Computed values

Compound	Symmetry	Theory	Result	observed
Tl2IrF6	P-3m1	r2SCAN meta-GGA	largest magnetic moment from the spin density integrated over an atomic sphere 0.52 μ_B	-
α-BiI	C2/m	HSE06 hybrid DFT	computed VBM–CBM gap 1.17 eV	band gap = 0.17 eV (roughly, a direct gap, at 80 K, by angle-resolved photoemission, on a single crystal)
Tl₆In₃Br₁₄	P3	r²SCAN+rVV10	cell volume per atom 34.0 Å³/atom	-
Mg₅Au₃Zn	P6₃/mcm	r2SCAN meta-GGA	mean imaginary part of the interband dielectric function from 800 to 2500 nm 63	-
Tl₃Pr₂TbS₆	C2/m	r²SCAN+rVV10	average electron effective mass 0.99 m₀	-
NiZnGa	Amm2	r2SCAN meta-GGA	number of 4p electrons per gallium atom in filled states 2.6; occupied Ga 4p band center relative to the Fermi level -3.79 eV	-
LiCoF₆	P-1	r²SCAN+U	enthalpy of formation -1.89 eV/atom	-
K2Cr4O13	Pc	r2SCAN meta-GGA	band gap pressure coefficient -11.2 meV/GPa; computed band gap volume deformation potential 0.18 eV; computed direct band gap deformation potential ∂Eg,dir/∂ln V 0.09 eV; bulk modulus under hydrostatic loading 16.0 GPa	-
Eu₂Ta₂O₇	Cmcm	r2SCAN meta-GGA	shortest Ta–O bond length 1.90 Å; shortest Eu–O bond length 2.47 Å	-
FeMoO4	P21/c	r²SCAN+U	energy above the convex hull 34 meV per atom; density 4.42 g/cm3	FeMoO4 (β (MnMoO4 type, monoclinic), C2/m): density = 4.368 g/cm³ (X-ray density)
BaRhSiN	P4/nmm	r2SCAN meta-GGA	number of 5p electrons per barium atom in filled states 6.0; occupied Ba 5p band center relative to the Fermi level -12.90 eV; number of 4d electrons per rhodium atom in filled states 8.5; occupied Rh 4d band center relative to the Fermi level -2.94 eV; number of 3p electrons per silicon atom in filled states 2.2; occupied Si 3p band center relative to the Fermi level -4.07 eV	-
TaRh₂Cu	Fm-3m	r2SCAN meta-GGA	⟨V_Bader⟩(Ta) 12.5 Å^3; ⟨V_Bader⟩(Rh) 16.5 Å^3; ⟨V_Bader⟩(Cu) 11.2 Å^3	-